- rock-salt YN (Fm-3m): PET-OMAD-S (machine-learned potential) (remark: without LO-TO splitting) top optical phonon 236 cm⁻¹
- zirconium disulfide (ZrS₂) (Pca2₁, #29): PBEsol (remark: without LO-TO splitting) top optical phonon 377 cm⁻¹ [measured: ZrS2 (P-3m1): highest zone-centre phonon = 335 cm⁻¹ (Raman at room temperature)]